## Ru2RhNi2Ti5 in R-3m
SevenNet-l3i5 (machine-learned potential) results
remark: without LO-TO splitting
highest zone-center phonon: 269 cm-1

## Ni2SiO4 in Fd-3m
HSE06 results
largest spin moment on one atom: 1.714 μB
experimental value: Ni2SiO4 (Pnma): ordered moment = 2.08 μB (for Ni, 2 K, neutron powder diffraction)

## CrTa4NbSi6 in P2/m
r²SCAN results
volume: 17 Å³/atom

## Mn5In in Cmmm
r²SCAN+SOC results
remark: doubtful
density of states within about 0.2 eV of the Fermi level: 0.889 states/eV per atom
largest spin moment on one atom: 3.556 μB
largest orbital moment on one atom, in size: 0.011 μB

## HfZrPt2Pd4 in P4/mmm
HSE06 results
remark: doubtful: it includes the strain energy of another functional's geometry
formation energy: -1.1 eV/atom

## W2Ru3Ni in Cm
MACE-MPA-0 (machine-learned potential) results
volume: 14 Å³/atom

## Sc3UCo6Ge2 in P3m1, +2% biaxial strain in the (0001) plane
PBEsol+SOC results
density of states within about 0.4 eV of the Fermi level: 1.060 states/eV per atom
energy relative to the unstrained cell: 9.513 meV/atom
mean in-plane stress, positive in tension: 5.354 GPa

## SnGeSe2 in C2
HSE06 results
remark: doubtful: it includes the strain energy of another functional's geometry
energy relative to the C2/m order: -33.65 meV/atom

## TiAlN2 in Pmma
GGA-PBEsol results
density of states within about 0.4 eV of the Fermi level: 0.429 states/eV per atom
energy relative to the P3m1 order: -76.30 meV/atom

## Ni7Si in Fm-3m
SevenNet-l3i5 (machine-learned potential) results
volume: 11 Å³/atom

## ZnIn3AsSe4 in P1, P1 order with 39% unlike pairs
PET-OMAD-S (machine-learned potential) results
volume: 27 Å³/atom

## Sr2VGeO6 in Fm-3m, +0.75% shear strain between [001] and [110]
PBEsol+DMFT results
largest lasting moment of a d shell in the paramagnet: 0.987 μB
largest instantaneous moment of a d shell: 1.540 μB